DFT results

At the PBE+U level, cubic Er₂Mn₂O₇ (Fd3̄m, cubic) shows a unit-cell edge length a of 9.967 Å. When Er2Mn2O7 (Fd-3m) is measured, a = 9.875 Å (diffraction). According to DFT-r2SCAN, hexagonal ZrCo₆Ge₃Si₃ (P6̄m2, hexagonal) (+2.4% biaxial strain in the (0001) plane) has a unit-cell edge length a of 5.063 Å, a unit-cell parameter c of 7.503 Å, a volumetric mass density of 7.447 g/cm³, a mean nearest-neighbor separation of 2.372 Å, a shortest Ge–X distance (X in the first shell) of 2.354 Å and a maximum first-shell bond length around germanium of 2.418 Å. At the DFT-PBEsol level, anti-Ruddlesden–Popper Ca₄As₂O (I4/mmm, tetragonal) (+1% uniaxial strain along [001]) shows a unit-cell edge length a of 4.500 Å, a unit-cell parameter c of 15.43 Å, a volumetric mass density of 3.466 g/cm³, a mean nearest-neighbor separation of 2.564 Å, a shortest O–X distance (X in the first shell) of 2.250 Å and a maximum first-shell bond length around oxygen of 2.250 Å. Experiment gives unstrained Ca4As2O (I4/mmm) a = 4.537 Å. At the DFT-PBEsol level, monoclinic TaNbMoSi₆ (P2, monoclinic) (+2% uniaxial strain along [001]) shows a unit-cell edge length a of 4.711 Å, a cell parameter along the b axis of 6.505 Å, a unit-cell parameter c of 4.828 Å, a volumetric mass density of 6.993 g/cm³, a mean nearest-neighbor separation of 2.547 Å and a shortest Si–X distance (X in the first shell) of 2.529 Å. According to DFT-PBEsol, monoclinic HfWO₅ (Pm, monoclinic) (-1% biaxial strain in the (001) plane) has a unit-cell edge length a of 3.836 Å, a cell parameter along the b axis of 3.757 Å, a unit-cell parameter c of 6.576 Å, a volumetric mass density of 7.833 g/cm³, a mean nearest-neighbor separation of 1.892 Å and a shortest O–X distance (X in the first shell) of 1.790 Å. At the DFT-PBE level, Au5Ag2 (R-3m) (-1.5% biaxial strain in the (0001) plane) shows a unit-cell edge length a of 2.874 Å, a unit-cell parameter c of 51.71 Å, a volumetric mass density of 16.16 g/cm³, a mean nearest-neighbor separation of 2.874 Å, a shortest Au–X distance (X in the first shell) of 2.874 Å and a maximum first-shell bond length around gold of 2.997 Å. According to DFT (LDA), orthorhombic ordered In₀.₆Ga₀.₄P₀.₆As₀.₄ (Imm2, orthorhombic) has a unit-cell edge length a of 4.046 Å, a cell parameter along the b axis of 4.047 Å, a unit-cell parameter c of 28.79 Å, a volumetric mass density of 5.119 g/cm³, a mean nearest-neighbor separation of 2.451 Å and a shortest As–X distance (X in the first shell) of 2.438 Å. At the DFT-PBE level, Ce2ZrO6 (P-3m1) (+1.6% biaxial strain in the (0001) plane) shows a unit-cell edge length a of 3.861 Å, a unit-cell parameter c of 9.031 Å, a volumetric mass density of 6.656 g/cm³, a mean nearest-neighbor separation of 2.264 Å, a shortest O–X distance (X in the first shell) of 2.133 Å and a maximum first-shell bond length around oxygen of 2.738 Å. At the PBE+D3(BJ) level, trigonal MoSSe (P3m1, trigonal) shows a unit-cell edge length a of 3.211 Å, a unit-cell parameter c of 24.80 Å, a volumetric mass density of 6.209 g/cm³, a mean nearest-neighbor separation of 2.454 Å, a shortest S–X distance (X in the first shell) of 2.404 Å and a maximum first-shell bond length around sulfur of 2.414 Å. When MoSSe (P3m1) is measured, a = 3.25 Å (film, 1 layer, 13 K, STM height profile). According to DFT-PBEsol, Cd2AsCl (P3m1) (at 1.5 GPa) has a unit-cell edge length a of 4.402 Å, a unit-cell parameter c of 6.448 Å, a volumetric mass density of 5.144 g/cm³, a mean nearest-neighbor separation of 2.581 Å, a shortest Cl–X distance (X in the first shell) of 2.718 Å and a maximum first-shell bond length around chlorine of 2.859 Å. According to DFT-r2SCAN, Ta10Ge3Si3 (Fmm2) (+2% uniaxial strain along [100]) has a unit-cell edge length a of 9.489 Å, a cell parameter along the b axis of 11.91 Å, a unit-cell parameter c of 9.258 Å, a volumetric mass density of 13.41 g/cm³, a mean nearest-neighbor separation of 2.603 Å and a shortest Ta–X distance (X in the first shell) of 2.562 Å. According to DFT-r2SCAN, hexagonal TiO₂ (P6₂22, hexagonal) has a unit-cell edge length a of 5.710 Å, a unit-cell parameter c of 6.274 Å, a volumetric mass density of 2.245 g/cm³ and a mean nearest-neighbor separation of 1.808 Å. In the lab, TiO2 (phase not stated) shows a density of 4.2 g/cm³ (300 K). At the DFT-r2SCAN level, hexagonal LuLaRu₆Si₄ (P6/mmm, hexagonal) (at 3 GPa) shows a unit-cell edge length a of 5.541 Å, a unit-cell parameter c of 7.201 Å, a volumetric mass density of 8.954 g/cm³, a mean nearest-neighbor separation of 2.531 Å, a shortest Lu–X distance (X in the first shell) of 3.199 Å and a maximum first-shell bond length around lutetium of 3.601 Å. At the DFT-r2SCAN level, tetragonal SnGe₂Te₃ (P4/mmm, tetragonal) (at 6 GPa) shows a unit-cell edge length a of 4.188 Å, a unit-cell parameter c of 17.73 Å, a volumetric mass density of 6.905 g/cm³, a mean nearest-neighbor separation of 2.916 Å, a shortest Sn–X distance (X in the first shell) of 2.962 Å and a maximum first-shell bond length around tin of 3.009 Å. According to PBE+D3(BJ), HfVSSe3 (P3m1) (+1% uniaxial strain along [1-100]) has a unit-cell edge length a of 3.553 Å, a unit-cell parameter c of 23.28 Å, a volumetric mass density of 6.543 g/cm³, a mean nearest-neighbor separation of 2.550 Å, a shortest Se–X distance (X in the first shell) of 2.517 Å and a maximum first-shell bond length around selenium of 2.644 Å. At the DFT-PBE level, orthorhombic ordered WGe₀.₂Si₁.₈ (Fmm2, orthorhombic) (-1% biaxial strain in the (001) plane) shows a unit-cell edge length a of 4.541 Å, a cell parameter along the b axis of 22.70 Å, a unit-cell parameter c of 7.934 Å, a volumetric mass density of 10.11 g/cm³, a mean nearest-neighbor separation of 2.605 Å and a shortest Si–X distance (X in the first shell) of 2.592 Å. According to DFT-PBE, monoclinic ordered PtGe₀.₂₅Si₀.₇₅ (Pm, monoclinic) (+1.6% uniaxial strain along [010]) has a unit-cell edge length a of 5.678 Å, a cell parameter along the b axis of 3.707 Å, a unit-cell parameter c of 6.012 Å, a volumetric mass density of 12.30 g/cm³, a mean nearest-neighbor separation of 2.443 Å and a shortest Pt–X distance (X in the first shell) of 2.414 Å. At the DFT-PBEsol level, orthorhombic NiCuAl₂ (Imm2, orthorhombic) (+0.5% uniaxial strain along [001]) shows a unit-cell edge length a of 2.743 Å, a cell parameter along the b axis of 7.764 Å, a unit-cell parameter c of 4.759 Å, a volumetric mass density of 5.774 g/cm³, a mean nearest-neighbor separation of 2.479 Å and a shortest Ni–X distance (X in the first shell) of 2.474 Å. According to DFT-PBEsol, monoclinic Cd₃SeTe₂ (C2, monoclinic) has a unit-cell edge length a of 7.543 Å, a cell parameter along the b axis of 4.496 Å, a unit-cell parameter c of 10.07 Å, a volumetric mass density of 6.529 g/cm³, a mean nearest-neighbor separation of 2.749 Å and a lattice parameter β (conventional cell) of 90.01 °. At the DFT-r2SCAN level, rhombohedral RuNiSi₄ (R3̄m, rhombohedral) shows a unit-cell edge length a of 3.859 Å, a unit-cell parameter c of 19.40 Å, a volumetric mass density of 5.418 g/cm³ and a mean nearest-neighbor separation of 2.350 Å. According to DFT-PBE, orthorhombic CoNi₂As₃ (Cmc2₁, orthorhombic) has a unit-cell edge length a of 10.85 Å, a cell parameter along the b axis of 6.155 Å and a unit-cell parameter c of 5.086 Å. According to DFT-PBEsol, tetragonal MgV₂O₄ (I4₁/amd, tetragonal) has a unit-cell edge length a of 5.847 Å, a unit-cell parameter c of 8.434 Å, a volumetric mass density of 4.380 g/cm³, a mean nearest-neighbor separation of 1.956 Å, a shortest V–X distance (X in the first shell) of 1.996 Å and a maximum first-shell bond length around vanadium of 2.023 Å. Measurements on MgV2O4 (spinel, Fd-3m) find a density of 4.246 g/cm³ (X-ray density). According to DFT-r2SCAN, orthorhombic Sc₅InN₆ (Cmmm, orthorhombic) (+2% biaxial strain in the (100) plane) has a unit-cell edge length a of 4.483 Å, a cell parameter along the b axis of 13.90 Å, a unit-cell parameter c of 4.627 Å, a volumetric mass density of 4.880 g/cm³, a mean nearest-neighbor separation of 2.238 Å and a shortest In–X distance (X in the first shell) of 2.241 Å. At the PBE+D3(BJ) level, trigonal Ag₇In₃ (P3m1, trigonal) shows a unit-cell edge length a of 2.991 Å, a unit-cell parameter c of 24.62 Å, a volumetric mass density of 9.574 g/cm³, a mean nearest-neighbor separation of 2.911 Å, a shortest In–X distance (X in the first shell) of 2.980 Å and a maximum first-shell bond length around indium of 3.065 Å. At the DFT-PBE level, WMoO6 (P4/mmm) (at 9 GPa) shows a unit-cell edge length a of 5.344 Å, a unit-cell parameter c of 3.779 Å, a volumetric mass density of 5.781 g/cm³, a mean nearest-neighbor separation of 1.886 Å, a shortest W–X distance (X in the first shell) of 1.890 Å and a maximum first-shell bond length around tungsten of 1.895 Å. At the DFT-PBEsol level, a two-dimensional crystal of BiSb₃Te₆ shows a unit-cell edge length a of 4.250 Å, a cell parameter along the b axis of 7.375 Å, a mean nearest-neighbor separation of 3.002 Å, a thickness between the outermost atoms of 7.402 Å, a shortest Sb–X distance (X in the first shell) of 2.937 Å and a maximum first-shell bond length around antimony of 3.185 Å. At the DFT-PBE level, monoclinic Li₆Hf₂O₇ (C2/c, monoclinic) (-3% biaxial strain in the (001) plane) shows a unit-cell edge length a of 10.11 Å, a cell parameter along the b axis of 5.800 Å, a unit-cell parameter c of 10.33 Å, a volumetric mass density of 5.681 g/cm³, a mean nearest-neighbor separation of 1.972 Å and a shortest Li–X distance (X in the first shell) of 1.926 Å. Experimentally, Li6Hf2O7 (C2/c) has a = 10.416, b = 5.968, c = 10.159 Å (powder X-ray diffraction, on the paper's own axes). According to DFT-r2SCAN, tetragonal Ba₂AlTaO₆ (P4/mmm, tetragonal) has a unit-cell edge length a of 4.007 Å, a unit-cell parameter c of 8.017 Å, a volumetric mass density of 7.465 g/cm³, a mean nearest-neighbor separation of 2.134 Å, a shortest Al–X distance (X in the first shell) of 2.003 Å and a maximum first-shell bond length around aluminum of 2.032 Å. According to DFT-r2SCAN, rock-salt NaF (Fm3̄m, cubic) (at 6 GPa) has a unit-cell edge length a of 4.445 Å, a volumetric mass density of 3.175 g/cm³, a mean nearest-neighbor separation of 2.223 Å, a shortest F–X distance (X in the first shell) of 2.223 Å, a maximum first-shell bond length around fluorine of 2.223 Å and a volume change of -8.681 %. Experimentally, NaF (Fm-3m) at ambient pressure has a = 4.62 Å (298 K). Experimentally, NaF (villiaumite, cubic, Fm-3m) at ambient pressure has a density of 2.79 g/cm³. At the DFT-PBE level, Na2HgO2 (I4/mmm) shows a unit-cell edge length a of 3.468 Å, a unit-cell parameter c of 13.51 Å, a volumetric mass density of 5.697 g/cm³, a mean nearest-neighbor separation of 2.150 Å, a shortest Hg–X distance (X in the first shell) of 2.011 Å and a maximum first-shell bond length around mercury of 2.011 Å. Experiment gives Na2HgO2 (I4/mmm) a = 3.413, c = 13.3 Å (diffraction). At the DFT-PBEsol level, rhombohedral CaPdF₆ (R3̄, rhombohedral) (-1% biaxial strain in the (0001) plane) shows a unit-cell edge length a of 5.172 Å, a unit-cell parameter c of 14.65 Å, a volumetric mass density of 3.823 g/cm³, a mean nearest-neighbor separation of 1.956 Å, a shortest F–X distance (X in the first shell) of 1.912 Å and a maximum first-shell bond length around fluorine of 1.912 Å. In the lab, unstrained CaPdF6 (LiSbF6 type, R-3) shows a density of 3.8 g/cm³ (direct density measurement). In the lab, unstrained CaPdF6 (R-3) shows a = 5.19 Å (powder). According to DFT-r2SCAN, monoclinic Hf₃CN₂ (P2₁/m, monoclinic) (+2% biaxial strain in the (001) plane) has a unit-cell edge length a of 5.695 Å, a cell parameter along the b axis of 3.286 Å, a unit-cell parameter c of 7.787 Å, a volumetric mass density of 13.12 g/cm³, a mean nearest-neighbor separation of 2.271 Å and a shortest C–X distance (X in the first shell) of 2.252 Å.